DFT results

Compound & Symmetry & System & Method & Remark & Result & observed \\
\hline
Ti2Sn2WMoO14 & P-1 & - & r²SCAN+rVV10 & - & formation energy -2.44 eV per atom & - \\
Ge34Sb5 & P-1 & - & r²SCAN+rVV10 & - & energy above competing phases 61 meV/atom & - \\
BaIr2P4 & I4/mmm & - & r²SCAN & - & bulk modulus 130 GPa & - \\
(100) orthorhombic OsSc₂ surface & Pnma, no. 62 & - & r²SCAN & - & work function 2.94 eV & - \\
(010) orthorhombic B₃Hf₂ surface & Cmcm, no. 63 & - & r²SCAN & - & surface energy 2.24 J/m² & - \\
monoclinic InLa₄RbTe₄ & P2/m, no. 10 & oxygen interstitial defect (Oᵢ) & r²SCAN+rVV10 & - & binding energy of one added O atom 4.50 eV; volume that one added O atom takes up 6.2 Å³; change of the cell's net moment with one O atom added 0.00 μB & - \\
(110) orthorhombic As₂HfO₁₂Sc₂Si surface & Imma, no. 74 & - & r²SCAN & - & surface energy 1.08 J/m² & - \\
tetragonal N₅Ti₄ & I4/m, no. 87 & slab: large & RPBE & −0.98 eV on another face & adsorption energy of Cl by RPBE -0.64 eV & - \\
monoclinic Al₇Ga₉O₂₄ & Pm, no. 6 & - & r²SCAN & - & bulk modulus 192 GPa & - \\
orthorhombic Be₂O₃Zn & Cmc2₁, no. 36 & - & r²SCAN & - & density-of-states mass of the electrons 0.46 mₑ; density-of-states mass of the holes 6.95 mₑ; electrons' least distance to the next band, among the states near their edge 3.53 eV; electron mass in the lightest direction 0.45 mₑ; electron mass in the heaviest direction 0.47 mₑ; distance from the electrons' edge to the other spin's 0.00 eV & - \\
Lu6Ta3C8 & P-31m & - & r²SCAN & - & formation energy -0.61 eV per atom & - \\
(11-20) rhombohedral As₆Ge₄O₂₅Sn surface & R-3, no. 148 & - & band alignment in G0W0 (on r²SCAN's bands) & - & ionisation energy by G0W0 11.32 eV; electron affinity by G0W0 at the most stable face 5.29 eV & - \\
ScTiTaOs4Al & P4/mmm & (113) surface & GGA-PBEsol & - & work function 4.38 eV & - \\
(001) tetragonal GePt₂ surface & I4/mmm, no. 139 & sites: 2 & the study of adsorption in the RPA (on RPBE's orbitals and structures) & - & energy of H on one atom less that at its best other site, in the RPA 0.29 eV & - \\
zinc-blende BP & F-43m & - & HSE & - & computed least direct gap 4.34 eV & BP (F-43m): smallest direct gap = 4.25 eV (film, photo- and electroreflectance) \\
triclinic Cu₅O₆ & P-1, no. 2 & - & r²SCAN+U+rVV10 & - & magnetic moment 0.00 μB per atom & - \\
triclinic AsGe₁₆MoSi₃₁Sn₁₅ & P1, no. 1 & - & r²SCANh & the magnetic order is undecided & largest atomic moment 1.78 μB; magnetisation 0.02 T & - \\
Cu3Au-type Pt₃Ti & - & - & r²SCAN & - & bulk modulus 259 GPa & - \\
K2Zn13S14 & P-4m2 & - & r²SCAN & - & density 3.90 g/cm³; energy above competing phases 43 meV/atom; cohesive energy 3.13 eV/atom & - \\
tetragonal CrGeW & I4/mmm, no. 139 & - & r²SCAN & - & magnetic moment 0.00 μB per atom & - \\
monoclinic Ga₁₆Ni₇PtS₃₂ & Cm, no. 8 & - & r²SCAN+rVV10 & - & volume 19.5 Å³ per atom & - \\
(001) α-O₈Pb₃V₂ surface & - & - & r²SCAN & - & ionization energy 5.86 eV & - \\
delafossite CuScO2 & R-3m & - & r²SCAN & - & bulk modulus 150 GPa & - \\
MgCrO4 & Cmcm & (011) surface, on: cation & r²SCAN+U & - & adsorption energy of NH3 on a metal or metalloid ion -1.15 eV & - \\
(001) triclinic Bi₂Cr₅O₁₈ surface & P1, no. 1 & - & HSE06, as a correction to r²SCAN+rVV10 & - & ionisation energy by HSE06 9.54 eV; electron affinity by HSE06 at the most stable face 6.66 eV & - \\
orthorhombic As₃BGa₂ & Cmc2₁, no. 36 & - & r²SCAN & - & bulk modulus 89 GPa & - \\
monoclinic Ba₂InPt₂ & C2/c, no. 15 & - & r²SCAN & - & surface energy of the lowest termination of the easiest face 0.51 J/m²; work function of the lowest termination of the easiest face 2.34 eV & - \\
tetragonal GaGe₄KSe₁₀ & I-4, no. 82 & - & r²SCAN+rVV10 & - & bulk modulus 14 GPa & - \\
triclinic Ag₃Al₅S₉ & P1, no. 1 & - & r²SCAN+rVV10 & - & shear modulus 21 GPa; Young's modulus 55 GPa & - \\
(001) monoclinic Ag₂GeHgSSe₃ surface & Cm, no. 8 & - & r²SCAN+rVV10 & - & surface energy 0.37 J/m² & - \\
cubic CeCo₂₇Mn₂₆ & Pm-3m, no. 221 & - & r²SCAN & - & largest atomic moment 3.18 μB; magnetisation 2.04 T; size of the spin polarisation at Fermi level 100 %; lead of parallel spins over the best other order 12 meV per magnetic atom & - \\
(111) cubic FeRu₂Ta surface & Fm-3m, no. 225 & - & r²SCAN & - & surface energy 3.12 J/m² & - \\